Calculated properties

With PBE, we obtain for CdGeTi2O6 (R3) a minimum optical phonon frequency ω_min at the Γ point (imaginary modes negative) of 109.1 cm^-1.

Calculations on Ge2O3 (P21/c) with r2SCAN yield an average distance from the Ge site to the atoms in its nearest-neighbour shell of 1.957 Å.

With PBE+U, we obtain for CoInF5 (Cmcm) a volume per atom of 15 Å³/atom.

Calculations on GaAl2N3 (P3m1) (-0.5% biaxial strain in the (0001) plane) with PBE yield a calculated energy gap of 3.1 eV. As measured, GaAl2N3 (alloy, P63mc) has a band gap of 4.87 eV (film, optical transmittance and reflectance).